| Crystal | Symmetry | lab value | Method | Result |
|---|---|---|---|---|
| B2 ScZn | - | volume 18.80 Å³/atom (diffraction) | DFT-r2SCAN | volume 18.5 Å³/atom |
| Na2ZnBr4 | Pnma, orthorhombic | - | r²SCANh | theoretical least direct gap 5.18 eV; density 3.44 g/cm³; energy above competing phases -10 meV/atom |
| C6H6O8N4F4 | P21/c | - | DFT-HSE06 | theoretical least direct gap 5.88 eV |
| Li7O2Cl3 | I4/mmm, tetragonal | - | DFT-r2SCAN | shear modulus 34 GPa; Young's modulus 82 GPa |